First-principles data

| Crystal | Space group | Case | Functional | Remark | Result | expt. |
|---|---|---|---|---|---|---|
| Cs₅Cd₂As₃ | I4/mmm | - | MS2 | doubtful: it includes the strain energy of another functional's geometry | energy of formation -0.16 eV per atom | - |
| AuAgGa2 | Fm-3m | at 3 GPa | PBEsol+D3(BJ) | - | density of states within about 0.2 eV of the Fermi level 0.383 states/eV per atom; mean Fermi velocity 10.34 10⁵ m/s | - |
| CoCuAl₂ | P4/mmm | - | PBE | - | energy of formation -0.41 eV per atom | - |
| 21R-silicon carbide | - | - | RPBE | doubtful: it includes the strain energy of another functional's geometry | energy of formation -0.23 eV per atom | SiC (phase not stated): formation enthalpy -65.29 kJ/mol (298.15 K) |
| SnGe3O8 | P2 | -2% uniaxial strain along [001] | PBEsol | - | volume 9.8 Å³ per atom | - |
| ordered BaTi₀.₅Zr₀.₅O₃ | P4/mmm | - | SCAN | - | mean electron mass 0.66 electron masses | - |
| hexagonal lanthanum oxide | P3̄m1 | under biaxial strain of -4.5% in the (112̄0) plane | PBE | - | mean electron mass 1.20 electron masses | - |
| ordered In₀.₅Sc₀.₅N | C2/m | - | PBE | - | energy of formation -0.95 eV per atom | - |
| MoSe₂ (molybdenum diselenide) | - | sheet, +2.4% in-plane uniaxial strain perpendicular to the shortest lattice vector | PBE | - | mean electron mass 0.52 electron masses | - |
| ordered In₀.₆Al₀.₄As₀.₄Sb₀.₆ | R3m | under biaxial strain of +2% in the (0001) plane | PET-OMat-S (machine-learned potential) | - | energy relative to the unstrained cell 6.934 meV/atom; mean in-plane stress, positive in tension 1.743 GPa | - |
| Li₂PdH₄ | I4/mmm | - | LDA | without LO-TO splitting | top optical phonon 1928 cm⁻¹ | - |
| hexagonal molybdenum phosphide | - | external pressure of 2.5 GPa | PBEsol | - | lattice constant a 3.194 Å; lattice constant c 3.168 Å; density 7.529 g/cm³; mean distance to the nearest neighbour 2.431 Å; shortest distance from Mo to its first shell of neighbours 2.431 Å; longest distance from Mo to its first shell of neighbours 2.431 Å | MoP (P-6m2) at ambient pressure: a = 3.22, c = 3.19 Å, density 7.34 g/cm³ |
| Ba₃CoCrO₆ | R3̄c | - | PBE+U | - | lattice constant a 10.12 Å; lattice constant c 10.93 Å | - |
| NaLaVO₄ | I4mm | [001]–[100] shear strain: +3.6% | LDA | - | net moment 0.11 μB per atom | - |
| InGaScAlO₆ | R3 | - | PBE | - | volume 11.0 Å³ per atom | - |
| BaAl2HfO6 | R32 | - | PBE0@PBE | - | calculated band gap 5.64 eV | - |
| AlBN₂ | Cm | - | PBEsol | - | volume 8.6 Å³ per atom | - |
| TaWCo₆ | P6̄m2 | - | PBE | - | lattice constant a 5.134 Å; lattice constant c 4.124 Å; density 12.67 g/cm³; mean distance to the nearest neighbour 2.490 Å; shortest distance from Ta to its first shell of neighbours 2.567 Å; longest distance from Ta to its first shell of neighbours 2.583 Å | - |
| Ag₃In | Cmmm | - | LDA | doubtful: it includes the strain energy of another functional's geometry | energy relative to the P-6m2 structure 50.29 meV/atom | - |
| ilmenite sodium bismuthate | R3̄ | - | PBE0@PBE | - | calculated smallest direct gap 3.417 eV | - |
| B2 HfRu | Pm-3m | -3% biaxial strain in the (110) plane | PBEsol | without LO-TO splitting | top optical phonon 200 cm⁻¹ | - |
| Pb₃SnS₂Se₂ | Pmmm | - | PBE | - | shear modulus (Hill average) 28.74 GPa; Young's modulus (Hill average) 72.31 GPa; Poisson's ratio (Hill average) 0.258; longitudinal speed of sound in a polycrystal 3.522 km/s; transverse speed of sound in a polycrystal 2.012 km/s; elastic Debye temperature 218.8 K | - |
| R8 tin | R3̄ | external pressure of 2.5 GPa | PBE | - | density of states within about 0.2 eV of the Fermi level 0.216 states/eV per atom | - |
| SnMoSe2Te2 | P-6m2 | - | LDA | - | density of states within about 0.2 eV of the Fermi level 0.315 states/eV per atom | - |